Simulation summary

SevenNet-0 (machine-learned potential) run on AlTi4SiC2 (Pm), at 20 GPa finished: V/N = 11.8 Å³/atom
DFT-PBEsol run on ordered Cd0.25Zn0.75S0.875Se0.125 (P3m1), -0.8% biaxial strain in the (0001) plane finished: V/N = 20.7 Å³/atom
MACE-MPA-0 (machine-learned potential) run on Ag2Ni (I4/mmm) finished: V/N = 15.6 Å³/atom
PET-OMAD-S (machine-learned potential) run on PbGe (P6_3mc), -0.75% biaxial strain in the (11-20) plane finished: V/N = 31.4 Å³/atom
DFT-PBEsol run on NbKSe2 (P6_3/mmc) finished: V/N = 22.1 Å³/atom [expt.: volume = 22.34 Å³/atom (diffraction)]
DFT-PBE run on BiCuOTe (P4/nmm), +0.5% biaxial strain in the (001) plane finished: V/N = 20.2 Å³/atom
PET-OMat-S (machine-learned potential) run on Ta3WO8 (Cmmm) finished: V/N = 12.2 Å³/atom
revPBE run on ZnPbSeTe (Fmmm) finished: V/N = 31.1 Å³/atom
SevenNet-l3i5 (machine-learned potential) run on CrCl2 (Pnn2) (remark: doubtful: it relaxed to a cell whose proportions differ from the given one's by over 8%) finished: V/N = 24.5 Å³/atom [expt.: CrCl2 (Pnnm): volume = 23.00 Å³/atom (diffraction)]
DFT-PBE run on B2 ScAg (Pm-3m) finished: V/N = 20.3 Å³/atom [expt.: volume = 19.86 Å³/atom (diffraction)]
MACE-MPA-0 (machine-learned potential) run on GaTlPAs (P3m1) finished: V/N = 25.8 Å³/atom
CHGNet 0.3.0 (machine-learned potential) run on rhenium ditelluride (Pa-3), +0.8% biaxial strain in the (110) plane finished: V/N = 23.8 Å³/atom
PET-MAD-S 1.6 (machine-learned potential) run on ScGa2Y3N6 (Cm) finished: V/N = 15.0 Å³/atom
r2SCAN+D3(BJ)-ATM run on Al2GaSb3 (P3m1) finished: V/N = 28.9 Å³/atom
PET-OMat-S (machine-learned potential) run on Ge3SiO8 (P2/m) finished: V/N = 9.3 Å³/atom
DFT-PBE run on ordered Cd0.25Zn0.75S0.5Te0.5 (P-4m2), +1.6% biaxial strain in the (001) plane finished: V/N = 26.3 Å³/atom
SevenNet-l3i5 (machine-learned potential) run on ordered Ga0.125Al0.875N (P3m1) finished: V/N = 10.8 Å³/atom
MACE-MPA-0 (machine-learned potential) run on ZrCu (Cm), +0.75% biaxial strain in the (001) plane finished: V/N = 17.9 Å³/atom
DFT-PBE run on GeOHCl (Pmm2) finished: V/N = 16.1 Å³/atom
PET-OMat-S+D3(BJ) (machine-learned potential) run on PdF2-type magnesium difluoride finished: V/N = 10.2 Å³/atom [expt.: MgF2 (P42/mnm): volume = 10.88 Å³/atom (diffraction)]
DFT (r2SCAN) run on B4Al2N5P (P3m1) finished: V/N = 8.6 Å³/atom
vdW-DF-cx run on TiWS2Se2 (P3m1), at 1.5 GPa finished: V/N = 18.8 Å³/atom
PBE+D3 run on 2H-gallium monophosphide, -1.5% biaxial strain in the (0001) plane finished: V/N = 20.4 Å³/atom [expt.: unstrained GaP (F-43m): volume = 20.24 Å³/atom (diffraction)]
DFT-PBEsol run on Zn6S3SeTe2 (P3m1), +0.8% biaxial strain in the (0001) plane finished: V/N = 22.8 Å³/atom